Simulation summary

CuAlTe2 [I-42d] by HSE06 → unit cell dimension a 6.071 Å, unit-cell edge length c 12.01 Å; vs experiment: a = 5.976, c = 11.8 Å (chalcopyrite, 298 K)
KNbO3 [P4mm] by GGA-PBEsol → unit cell dimension a 3.970 Å, unit-cell edge length c 4.067 Å, calculated density 4.665 g/cm^3, mean nearest-neighbor separation 2.095 Å, mean Nb–neighbor distance (6 nearest neighbors) 2.005 Å; vs experiment: a = 3.997, c = 4.064 Å (tetragonal, phase above 224 C); KNbO3 (orthorhombic, Amm2): density 4.617 g/cm³
Sb3Te2 [R-3m], I substituting for Te, 1 in 26 by r²SCAN → unit cell dimension a 4.239 Å, unit-cell edge length c 31.35 Å, average bond length at the dopant site (6 nearest neighbors) 3.430 Å, volumetric strain based on volume per atom 1.000 %
H6IrNaPb [F-43m] by HSE06 → unit cell dimension a 7.437 Å, calculated density 6.919 g/cm^3, mean nearest-neighbor separation 1.886 Å, shortest nearest-neighbor distance 1.672 Å
HfMo3Nb2 [P4/mmm], Ta dopant on a Nb site, 1 in 8 by r²SCAN → unit cell dimension a 3.236 Å, unit-cell edge length c 9.823 Å, average bond length at the dopant site (8 nearest neighbors) 2.786 Å, volumetric strain based on volume per atom -0.007 %
Ba5Mg4Au4 [P-1] by GGA-PBEsol → unit cell dimension a 4.706 Å, lattice parameter b 9.319 Å, unit-cell edge length c 9.320 Å
C2Ge5Sn [Cm], Al dopant on a C site (next to 2 Ge and 2 Sn), 1 in 8 by r²SCAN → unit cell dimension a 12.29 Å, lattice parameter b 3.746 Å, unit-cell edge length c 6.595 Å, average bond length at the dopant site (4 nearest neighbors) 2.454 Å, volumetric strain based on volume per atom 4.593 %
GePt10Si4 [P-1], As dopant on a Si site (site 2 of 2), 1 in 8 by r²SCAN → unit cell dimension a 4.128 Å, lattice parameter b 5.578 Å, unit-cell edge length c 10.75 Å, average bond length at the dopant site (8 nearest neighbors) 2.594 Å, volumetric strain based on volume per atom 1.009 %
Pt5Ni3 [P4/mmm], Cu substituting for Ni (site 2 of 2), 16.7% Cu by GGA-PBEsol → unit cell dimension a 2.714 Å, unit-cell edge length c 14.60 Å, average bond length at the dopant site (12 nearest neighbors) 2.647 Å, volumetric strain based on volume per atom 0.350 %
I3NbO [C2] by r2SCAN+rVV10 → unit cell dimension a 14.59 Å, lattice parameter b 3.929 Å, unit-cell edge length c 12.61 Å, angle between the a and c axes of the conventional cell 120.0 degrees; vs experiment: a = 14.624, b = 3.991, c = 12.602 Å (X-ray diffraction, on the paper's own axes)
At5K4Na [R-3m] by HSE06 → unit cell dimension a 5.076 Å, unit-cell edge length c 62.66 Å
Ba2MoO8W [I-4], Cl dopant on an O site (next to 1 W), 1 in 16 by HSE06 → unit cell dimension a 5.727 Å, unit-cell edge length c 12.86 Å, mean shortest interatomic distance from the doping site 2.431 Å, volumetric strain based on volume per atom 3.864 %